Simulation summary

compound & space group & functional & remark & result & measured \\
\hline
cubic V1 W1 & Pm-3m & WC & doubtful: it includes the strain energy of another functional's geometry & energy of mixing from V and W in the Im-3m structure -85.17 meV/atom & - \\
nickel (Ni) & - & ADP (force field) & - & volume 10.9 Å³/atom & volume 10.94 Å³/atom (293 K, diffraction) \\